DFT results

Calculations on CdFeF4 (Pmn2_1) with r²SCAN+U yield a volume per atom of 13.7 Å3/atom.
With r2SCAN, we obtain for LiCuTe (P4/nmm) a volume per atom of 19.1 Å3/atom.
With r²SCAN+U, we obtain for MnO (P3) a volume per atom of 13.3 Å3/atom. Measurements on MnO (Fm-3m) find a volume of 10.98 Å³/atom (diffraction).
Calculations on Mn3Ta6O11 (P-3m1) with r²SCAN+U yield a volume per atom of 11.8 Å3/atom.
With r2SCAN, we obtain for Be4SiN4 (Pmm2) a volume per atom of 7.4 Å3/atom.
With HSE06, we obtain for CsTaB2O6 (Pmn2_1) a volume per atom of 14.7 Å3/atom. As measured, CsTaB2O6 (Pmn21) has a volume of 14.41 Å³/atom (diffraction).
Calculations on Ag5Zn2Fe3O10 (C2/m) with r2SCAN yield a volume per atom of 11.9 Å3/atom.
With r²SCAN+rVV10, we obtain for KBaSb (Pnma) a volume per atom of 40.3 Å3/atom.
Calculations on Mn3S3·2H2O (C2) with r²SCAN+rVV10 yield a volume per atom of 12.7 Å3/atom.
With r²SCAN+U, we obtain for MnF3 (C2/m) a volume per atom of 12.0 Å3/atom. In experiments on MnF3 (C2/c), the volume is 12.55 Å³/atom (diffraction).
Calculations on SrCo2PtO6 (P312) with r²SCAN+U yield a volume per atom of 12.9 Å3/atom.
Calculations on Zr3Pt4Sb4 (P-43m) with r2SCAN yield a volume per atom of 23.3 Å3/atom.